Calculated properties

rhombohedral antimony sulfide (#166), under biaxial strain of -2.4% in the (0001) plane
functional: PBE+D3(BJ)
calculated band gap: 0.29 eV
expt.: unstrained Sb2S3 (orthorhombic): band gap 1.7 eV (0 K, approximate)

monoclinic ScInN₂ (#12), under biaxial strain of +1% in the (001) plane
functional: GGA-PBEsol
calculated band gap: 1.23 eV

orthorhombic Na₅LiS₆ (#38), at a pressure of 1 GPa
functional: GGA-PBE
calculated band gap: 0.72 eV

trigonal In₃Al₃N₅P (#156), under biaxial strain of +0.75% in the (0001) plane
functional: r2SCAN0
calculated band gap: 0.68 eV

Ca2Ge (Pnma)
functional: GGA-PBEsol
calculated band gap: 0.20 eV

PdHgPb4 (I422), -1% uniaxial strain along [001]
functional: AM05
calculated band gap: 0.00 eV

trigonal GaAlNP (#156), at a pressure of 3 GPa
functional: GGA-PBEsol
calculated band gap: 0.00 eV

trigonal lanthanum oxysulfide (#164), at the lattice parameters of Ho₂O₂S
functional: GGA-PBEsol
calculated band gap: 3.02 eV

L10 PtZn
functional: revPBE
calculated band gap: 0.00 eV

Sn₂SiGeSe₈, 2D slab, strained +2.4% along both in-plane axes
functional: GGA-PBE
calculated band gap: 0.22 eV

delafossite CuAlO2 (R-3m)
functional: WC
calculated band gap: 1.93 eV

monoclinic Ag₂PbSnS₄ (#12)
functional: LDA
calculated band gap: 0.00 eV

beta-quartz GeO2 (P6222)
functional: r2SCAN+rVV10
calculated band gap: 4.03 eV
expt.: GeO2 (rutile, P42/mnm): optical gap 5.35 eV (direct-allowed transition)

tin monoselenide, 2D slab, strained +4.5% along both in-plane axes
functional: GGA-PBE
calculated band gap: 1.38 eV

trigonal HfSnO₄ (#164), at a pressure of 2 GPa
functional: GGA-PBEsol
calculated band gap: 2.32 eV

monoclinic GaAlB₂N₄ (#6)
functional: PBE0
calculated band gap: 5.90 eV

trigonal Cd₃SSeTe (#156)
functional: GGA-PBE
remark: doubtful: the gap is so narrow that the bands may be crossed or inverted
calculated band gap: 0.02 eV

monoclinic WMoTe₄ (#8)
functional: GLLB-SC
calculated band gap: 1.13 eV

Al8As7Bi (Pmm2)
functional: HSE06@PBE
calculated band gap: 1.19 eV

In2SeS, sheet
functional: LDA
calculated band gap: 1.74 eV

trigonal MoCoNiSi₆ (#156), at a pressure of 4.5 GPa
functional: GGA-PBEsol
calculated band gap: 0.00 eV

hexagonal silicon dioxide (#182), +1.5% biaxial strain in (112̄0), no Poisson relaxation
functional: HSE06@PBE
calculated band gap: 7.18 eV
expt.: unstrained SiO2 (α-quartz, P3121): band gap 8.9 eV

orthorhombic W₂MoSi₆ (#21), under biaxial strain of -1% in the (001) plane
functional: PBE0
calculated band gap: 1.08 eV

trigonal Cd₄S₃Se (#156)
functional: HSE
calculated band gap: 1.78 eV

CoF2, sheet
functional: LDA
calculated band gap: 0.00 eV

rhombohedral CuSnF₆ (#148), under uniaxial strain of -2% in the [0001] direction
functional: GGA-PBEsol
calculated band gap: 0.00 eV

wurtzite beryllium selenide
functional: r²SCAN
calculated band gap: 3.72 eV
expt.: BeSe (F-43m): band gap 4.2 eV

Ga2PAs (Pmn21), +2% biaxial strain in the (001) plane
functional: HSE06@PBE
calculated band gap: 1.60 eV
expt.: unstrained Ga2PAs (alloy, F-43m): band gap 2.0 eV (300 K)

orthorhombic PtRu₂GaAl₂ (#65), at a pressure of 5 GPa
functional: GGA-PBE
calculated band gap: 0.00 eV

orthorhombic HZO (#50)
functional: r2SCANh
calculated band gap: 5.70 eV

monoclinic W₄S₃Se₅ (#8), under uniaxial strain of +3% in the [010] direction
functional: r2SCAN+rVV10
calculated band gap: 0.90 eV

wurtzite gallium(III) nitride (#186)
functional: GW (G₀W₀@PBE)
calculated band gap: 2.92 eV
expt.: band gap 3.44 eV (hexagonal, 298 K)